Compound, Space group, Case, Theory, Remark, Result, expt.
tetragonal ordered AlP0.5Sb0.5, "P-4m2, No. 115", -, PBEsol on HSE06 bands with spin–orbit coupling, -, "directionally averaged electron mobility at 300 K 753.0 cm²/(V s); μe,ab (300 K) 689.4 cm²/(V s); c-axis electron mobility at 300 K 880.1 cm²/(V s); average electron mobility in the strained plane at 300 K 784.7 cm²/(V s); electron mobility μe normal to the strain plane at 300 K 689.4 cm²/(V s); μp at 300 K (isotropic average) 690.4 cm²/(V s)", -
TaN, I41md, +1.6% biaxial strain in the (001) plane, PBEsol on HSE06 bands with spin–orbit coupling, -, "directionally averaged electron mobility at 300 K 424.3 cm²/(V s); average electron mobility in the strained plane at 300 K 437.7 cm²/(V s); electron mobility μe normal to the strain plane at 300 K 397.5 cm²/(V s); μp at 300 K (isotropic average) 3746 cm²/(V s); average hole mobility in the strained plane at 300 K 4546 cm²/(V s); p-type carrier mobility at 300 K, perpendicular to the plane of applied strain 2146 cm²/(V s)", -
trigonal SrMg2N2 (strontium magnesium nitride), "P-3m1, No. 164", uniaxial [1-100] strain of +1.5%, PBEsol on HSE06 bands with spin–orbit coupling, -, directionally averaged electron mobility at 300 K 317.5 cm²/(V s); electron mobility μe in the loading direction at T = 300 K 295.1 cm²/(V s); mean electron mobility transverse to the applied stress at 300 K 328.7 cm²/(V s), -
wurtzite GaN, P63mc, +1.5% shear strain between [0001] and [1-100], PBEsol on HSE06 bands with spin–orbit coupling, -, directionally averaged electron mobility at 300 K 1765 cm²/(V s); μp at 300 K (isotropic average) 80.73 cm²/(V s), "GaN (2H, P63mc): electron mobility = 900 cm²/(V s) (300 K, donor density 1e16 cm-3); unstrained GaN (wurtzite, P63mc): hole mobility = 30 cm²/(V s) (highest value)"
rhombohedral Al1 As1 Cd1 Se1, "R3m, No. 160", -2% biaxial strain parallel to (0001), PBEsol on HSE06 bands with spin–orbit coupling, -, "directionally averaged electron mobility at 300 K 1164 cm²/(V s); average electron mobility in the strained plane at 300 K 1054 cm²/(V s); electron mobility μe normal to the strain plane at 300 K 1384 cm²/(V s); μp at 300 K (isotropic average) 168.0 cm²/(V s); average hole mobility in the strained plane at 300 K 215.9 cm²/(V s); p-type carrier mobility at 300 K, perpendicular to the plane of applied strain 72.20 cm²/(V s)", -
cubic antiperovskite Mg3NSb, -, -, PBEsol on HSE06 bands with spin–orbit coupling, -, "directionally averaged electron mobility at 300 K 425.6 cm²/(V s); average electron mobility in the strained plane at 300 K 425.6 cm²/(V s); electron mobility μe normal to the strain plane at 300 K 425.6 cm²/(V s); μp at 300 K (isotropic average) 226.6 cm²/(V s); average hole mobility in the strained plane at 300 K 226.6 cm²/(V s); p-type carrier mobility at 300 K, perpendicular to the plane of applied strain 226.6 cm²/(V s)", -
tetragonal ordered Ge0.75Si0.25, "P-4m2, No. 115", uniaxial [001] strain of +1.5%, PBEsol on HSE06 bands with spin–orbit coupling, doubtful, directionally averaged electron mobility at 300 K 18780 cm²/(V s); electron mobility μe in the loading direction at T = 300 K 21670 cm²/(V s); mean electron mobility transverse to the applied stress at 300 K 17340 cm²/(V s), "Ge0.75Si0.25 (alloy, Fd-3m): electron mobility = 370 cm²/(V s) (2.9e+16 carriers per cm³)"
KAlS2, I-4m2, -, PBEsol on HSE06 bands with spin–orbit coupling, -, "directionally averaged electron mobility at 300 K 55.92 cm²/(V s); μe,ab (300 K) 68.14 cm²/(V s); c-axis electron mobility at 300 K 31.48 cm²/(V s)", -
trigonal As1 Ba1 H1 Mg1, "P3m1, No. 156", -, PBEsol on HSE06 bands with spin–orbit coupling, -, "directionally averaged electron mobility at 300 K 82.20 cm²/(V s); μe,ab (300 K) 95.81 cm²/(V s); c-axis electron mobility at 300 K 54.98 cm²/(V s); μp at 300 K (isotropic average) 49.63 cm²/(V s); mobility of holes parallel to the basal plane at T = 300 K 60.37 cm²/(V s); c-axis hole mobility at 300 K 28.16 cm²/(V s)", -
tetragonal ordered Ge0.5Si0.5C, "P-4m2, No. 115", +2% biaxial strain parallel to (001), PBEsol on HSE06 bands with spin–orbit coupling, -, directionally averaged electron mobility at 300 K 945.0 cm²/(V s); electron mobility μe normal to the strain plane at 300 K 1337 cm²/(V s), -
monoclinic B4 N3 P1, "Cm, No. 8", -, PBEsol on HSE06 bands with spin–orbit coupling, -, directionally averaged electron mobility at 300 K 543.0 cm²/(V s); μp at 300 K (isotropic average) 391.0 cm²/(V s), -
half-Heusler HfPdSn, -, at 1.5 GPa, PBEsol on HSE06 bands with spin–orbit coupling, -, directionally averaged electron mobility at 300 K 234.9 cm²/(V s); μp at 300 K (isotropic average) 116.9 cm²/(V s), -
rhombohedral ordered Cd0.5Zn0.5Te, "R3m, No. 160", +2.25% shear deformation between [1-100] and [0001], PBEsol on HSE06 bands with spin–orbit coupling, -, directionally averaged electron mobility at 300 K 1048 cm²/(V s); μp at 300 K (isotropic average) 137.9 cm²/(V s), -
wurtzite CdS, P63mc, at 1.5 GPa, PBEsol on HSE06 bands with spin–orbit coupling, -, "directionally averaged electron mobility at 300 K 398.6 cm²/(V s); μe,ab (300 K) 407.6 cm²/(V s); c-axis electron mobility at 300 K 380.8 cm²/(V s); μp at 300 K (isotropic average) 26.36 cm²/(V s); mobility of holes parallel to the basal plane at T = 300 K 29.14 cm²/(V s); c-axis hole mobility at 300 K 20.81 cm²/(V s)", "CdS (P63mc): electron mobility = 300 cm²/(V s) (1.4e+17 carriers per cm³, 300 K, Hall mobility, d.c. Hall effect); CdS (P63mc) at ambient pressure: electron mobility = 265 cm²/(V s) (in the basal plane, 295 K, drift mobility, time of flight), electron mobility = 250 cm²/(V s) (295 K), hole mobility = 15 cm²/(V s) (in the basal plane, 295 K, drift mobility, time of flight), hole mobility = 0.005 m²/(V s) (300 K, pure); CdS (hexagonal, P63mc) at ambient pressure: hole mobility = 50 cm²/(V s) (300 K, highest reported)"
w-boron arsenide, -, -, PBEsol on HSE06 bands with spin–orbit coupling, -, "directionally averaged electron mobility at 300 K 570.4 cm²/(V s); μe,ab (300 K) 763.8 cm²/(V s); c-axis electron mobility at 300 K 183.7 cm²/(V s); electron mobility μe in the loading direction at T = 300 K 183.7 cm²/(V s); mean electron mobility transverse to the applied stress at 300 K 763.8 cm²/(V s)", -
rhombohedral CaZrN2 (calcium zirconium nitride), "R-3m, No. 166", at 12 GPa, PBEsol on HSE06 bands with spin–orbit coupling, -, "directionally averaged electron mobility at 300 K 478.0 cm²/(V s); μe,ab (300 K) 488.2 cm²/(V s); c-axis electron mobility at 300 K 457.4 cm²/(V s); μp at 300 K (isotropic average) 225.6 cm²/(V s); mobility of holes parallel to the basal plane at T = 300 K 265.4 cm²/(V s); c-axis hole mobility at 300 K 145.9 cm²/(V s)", -